Simulation summary

According to PBEsol, Al4Sb3P (space group P-43m, no. 215) has a ρ of 3.922 g/cm3, a nearest-neighbor distance averaged over all atoms of 2.514 Å, a cell parameter a of 5.976 Å, a mean bond length at the Sb site for 4-fold coordination of 2.642 Å and a mean bond length at the P site for 4-fold coordination of 2.437 Å.

In experiments on unstrained BaS (cubic, Fm-3m), the density is 4.3 g/cm³ (293 K). According to PBEsol, rock-salt BaS (space group Fm-3m) (+0.8% biaxial strain in the (001) plane) has a ρ of 4.337 g/cm3, a nearest-neighbor distance averaged over all atoms of 3.167 Å, a shortest Ba nearest-neighbour distance of 3.167 Å, a maximum first-shell Ba–neighbour separation r_max of 3.200 Å and an ε_⊥ (normal to the (001) plane) of -0.252 %.

At the PBEsol level, V2NbB6 (space group R-3m, no. 166) shows a ρ of 5.828 g/cm3, a nearest-neighbor distance averaged over all atoms of 1.933 Å, a cell parameter a of 5.240 Å, a c of 9.333 Å, a mean bond length at the Nb site for 12-fold coordination of 2.345 Å and a mean bond length at the V site for 12-fold coordination of 2.336 Å.

At the PBEsol level, Ca3NSb (space group Pm-3m, no. 221) (uniaxial strain ε = +2.4% along [001]) shows a ρ of 3.780 g/cm3, a nearest-neighbor distance averaged over all atoms of 2.603 Å, a shortest N nearest-neighbour distance of 2.392 Å, a maximum first-shell N–neighbour separation r_max of 2.458 Å and a ⟨ε_⊥⟩ of -0.373 %.

Measurements on BaFI (P4/nmm) find a = 4.66, c = 7.95 Å (E0_1 type). Measurements on BaFI (P4/nmm) find a density of 5.45 g/cm³ (Eu-doped). At the PBEsol level, matlockite-type BaFI (space group P4/nmm) shows a ρ of 5.598 g/cm3, a nearest-neighbor distance averaged over all atoms of 2.969 Å, a cell parameter a of 4.613 Å, a c of 7.897 Å and an average nearest-neighbor distance at the 9-coordinate I site of 3.602 Å.

Measurements on Mg2SrN2 (P-3m1) find a = 3.622, c = 6.359 Å. According to PBEsol, Mg2SrN2 (space group P-3m1, no. 164) has a ρ of 3.836 g/cm3, a nearest-neighbor distance averaged over all atoms of 2.270 Å, a cell parameter a of 3.605 Å, a c of 6.318 Å and an average nearest-neighbor distance at the 6-coordinate Sr site of 2.722 Å.

Experiment gives ScCu2Al (Fm-3m) a = 6.199 Å. At the PBEsol level, ScCu2Al (space group Fm-3m) shows a ρ of 5.730 g/cm3, a nearest-neighbor distance averaged over all atoms of 2.656 Å, a cell parameter a of 6.133 Å and an average nearest-neighbor distance at the 8-coordinate Sc site of 2.656 Å.

According to PBEsol, CsSnAs (space group P63mc) has a ρ of 5.174 g/cm3, a nearest-neighbor distance averaged over all atoms of 2.994 Å, a cell parameter a of 4.205 Å, a c of 13.69 Å and an average nearest-neighbor distance at the 6-coordinate Cs site of 3.693 Å.